Calculated properties

formula  space group  system  method  remark  result  observed
chalcopyrite cadmium germanium phosphide  I-42d, tetragonal  Se_Cd, sublattice concentration 1/10  HSE06  -  calculated widest gap near the Fermi level 1.587 eV; calculated gap between filled and empty levels 1.587 eV  undoped CdGeP2 (I-42d): band gap = 1.72 eV
L21 HfCu2Al  -  neutral Cu_Al, calculated in a cell of 32 atoms  HSE06  -  density of states within about 0.4 eV of the Fermi level 0.211 states/eV per atom  -
chalcopyrite silver aluminium sulfide  -  B_Al, sublattice concentration 1/10  MACE-MPA-0+D3(BJ) (machine-learned potential)  -  substitution energy 2.2 eV  -
Hf5Co4Pd  P4/mmm  neutral Hf vacancy (site 3 of 3), 40-atom cell  r2SCAN  -  density of states within about 0.4 eV of the Fermi level 0.553 states/eV per atom; spin polarisation near the Fermi level 38.56 %; net spin moment of the cell 16.77 μB; largest spin moment on one atom 1.545 μB  -
Ca2AgAu3Ge2S8  P2  -  r2SCAN+rVV10  doubtful: it includes the strain energy of another functional's geometry  energy of mixing from CaAg2GeS4 and CaAu2GeS4 in the I222 structure 7.689 meV/atom  -
La6NO5  C2/m  (010) surface, 10.9 Å film  BEEF-vdW  doubtful: it includes the strain energy of another functional's geometry  surface energy 1.2 J/m²  -
ScPtAl(001) surface  Pnma, orthorhombic  film 7.5 angstroms in thickness  SevenNet-l3i5 (machine-learned potential)  -  surface energy 1.2 J/m²  -
Ba3LaO4(010) surface  Pmn21, orthorhombic  film 7.6 angstroms in thickness  optPBE-vdW  -  density of states within about 0.2 eV of the Fermi level 0.301 states/eV per atom  -
arsenic(III) oxide (As2O3)  C2, monoclinic  Sn_As, sublattice concentration 1/12  LDA  -  net spin moment of the cell 1 μB; largest spin moment on one atom 0.466 μB  -
iron(II) pyrophosphate (Fe2P2O7)  C2/m, monoclinic  Sb_P, sublattice concentration 1/6  HSE06  doubtful: it includes the strain energy of another functional's geometry  substitution energy 6.0 eV  -
Sn4Ge3Si5  Pm, monoclinic  neutral Si_i, calculated in a cell of 24 atoms  r2SCAN-L  -  calculated gap between filled and empty levels 0.000 eV  -
Mo3IrPt2(001) surface  P2/m, monoclinic  film 13.3 angstroms in thickness  PBEsol  -  work function 5.2 eV  -
CaRhAl5  P4/mmm, tetragonal  Ga_Al (12-fold site), sublattice concentration 1/20  HSEsol  doubtful  density of states within about 0.4 eV of the Fermi level 0.292 states/eV per atom  -
zinc-blende beryllium selenide  -  Sn_Se, sublattice concentration 1/27  PBEsol+SOC  doubtful: the moment doesn't fit the electron count, so bands are partly filled on this k-mesh  net spin moment of the cell 1.742 μB; largest spin moment on one atom 0.463 μB; largest orbital moment on one atom, in size 0.063 μB  -
MoAlGe  Fmm2  -  HSE06  -  density of states within about 0.4 eV of the Fermi level 0.452 states/eV per atom  -
Sc3Au2Cu  P4/mmm, tetragonal  -  PBEsol  -  volume 18 Å³ per atom  -
Pt5SbSi  P4/mmm, tetragonal  -  PBEsol  -  density of states within about 0.4 eV of the Fermi level 0.454 states/eV per atom  -
LaZnRhGe2(100) surface  I-4m2, tetragonal  film 8.3 angstroms in thickness  r2SCAN  -  surface energy 1.3 J/m²  -
W7Mo5  Cmmm, orthorhombic  -  WC  -  density of states within about 0.4 eV of the Fermi level 0.559 states/eV per atom  -
KFeCl4  P21/c  (001) surface, 14.6 Å film  HSEsol  doubtful: the run may have ended in a false, metastable or unconverged electronic or spin state  ionization potential 8.6 eV  -
AgCN4H4  P-1, #2  neutral antisite nitrogen on the silver sublattice, 40-atom host supercell  rVV10  doubtful: differences from other cells or methods may come from unequal k-meshes, smearings or other settings  largest spin moment on one atom 0.738 μB  -
Ti2GaN  P63/mmc  -  WC  -  density of states within about 0.4 eV of the Fermi level 0.435 states/eV per atom  -
europium(II) hydride (EuH2)  Pnma, orthorhombic  (001) surface plane, film 3.5 angstroms in thickness  r2SCAN  -  net magnetic moment 2.3 μB per atom  -
In2Ga2BAs5  Cm  -  r2SCAN  -  lattice constant a 13.24 Å; lattice constant b 3.982 Å; lattice constant c 9.839 Å  -